Experiment gives PtSn (P63/mmc) a formation enthalpy of -117 kJ/mol (give or take 0.022, at 298 K, by direct calorimetry). r²SCAN+rVV10 predicts that NiAs-type PtSn has a formation energy from the elements of -0.62 eV atom⁻¹. r2SCAN gives Sc₃₀Ti₆N₃₆H [P1, #1] (spin polarisation off) a formation energy from the elements of -2.09 eV atom⁻¹. r²SCAN+D4 gives AlGeTe [R-3m, #166] a formation energy from the elements of -0.33 eV atom⁻¹. r2SCAN gives LaNbN₂ [Pnma, #62] a formation energy from the elements of -1.45 eV atom⁻¹.